First-principles data

Crystal	Space group	Theory	Remark	top zone-centre optical mode [cm^-1]	measured
AgCuHgSiSe4	I-4	r2SCAN	without LO-TO splitting	397	-
PbLa3VO8	Cmcm	r2SCAN	without LO-TO splitting	856	-
Sr2BiIn3O8	R3m	r2SCAN	without LO-TO splitting	589	-
Bi3InS6	R3m	r²SCAN+rVV10	without LO-TO splitting	277	-
BaZrV2O8	P-3m1	r2SCAN	without LO-TO splitting	980	-
ZnInPS	R3m	r2SCAN	without LO-TO splitting	345	-
Mg2RuO4	P4122	r2SCAN	without LO-TO splitting	697	-
Mn5Ge2	Ibam	r2SCAN	without LO-TO splitting	278	-
monoclinic yttrium oxyhydroxide	-	r2SCAN	without LO-TO splitting	3808	-
Li2Ag3PuO6	C2/m	r2SCAN	without LO-TO splitting	668	-
AgPtAsS2	Cmc21	r2SCAN	without LO-TO splitting	374	-
Ga2Ge2O7	P21/c	r2SCAN	without LO-TO splitting	1051	-
lithium niobate (LiNbO3)	C2/c	r2SCAN	without LO-TO splitting	800	LiNbO3 (R-3): highest zone-centre phonon = 738 cm⁻¹ (powder, Raman scattering)
Ba2InRuO6	Fm-3m	r2SCAN	without LO-TO splitting	761	-
Cs3FeS3	Cmce	r²SCAN+rVV10	has imaginary modes; without LO-TO splitting	364	-
clinopyroxene manganese metagermanate	-	r²SCAN+U	without LO-TO splitting	823	-
CaPdF6	R-3m	r2SCAN	has imaginary modes; without LO-TO splitting	610	-
SrCr2F6	C2/m	r²SCAN+U	without LO-TO splitting	487	-
CoPtF6	R-3	r²SCAN+U	without LO-TO splitting	593	-
nine-layer rhombohedral barium ruthenate	-	PBEsol+U	without LO-TO splitting	674	highest zone-centre phonon = 625 cm⁻¹ (9-layer polytype, single crystal, 300 K, Raman scattering)
Sm3TaO7	C2221	r2SCAN	without LO-TO splitting	861	-
Sr3NF3	Pm-3m	r2SCAN	without LO-TO splitting	290	-
Na3Nd(BO3)2	P21/c	r2SCAN	without LO-TO splitting	1346	-
CuTi2O5	C2/c	r2SCAN	without LO-TO splitting	796	-
potassium hexafluororhenate(IV) (K2ReF6)	P-3m1	r2SCAN	without LO-TO splitting	617	highest zone-centre phonon = 624 cm⁻¹ (295 K, Raman spectroscopy)
CaZn2(O2)(PO4)2	C2/c	r2SCAN	without LO-TO splitting	1611	-
CaS2O7	P-1	r2SCAN	without LO-TO splitting	1352	-
In2Cr3O8	C2/m	r²SCAN+U	has imaginary modes; without LO-TO splitting	680	-
LiAlSi2O6·H2O	P1	r2SCAN	without LO-TO splitting	3757	-
GaAl2N3	Cm	r2SCAN	without LO-TO splitting	792	-
ordered Mg0.75Cd0.25Se	P-43m	r²SCAN+rVV10	without LO-TO splitting	305	-
Ca2TaVO6	P-1	r²SCAN+U	without LO-TO splitting	864	-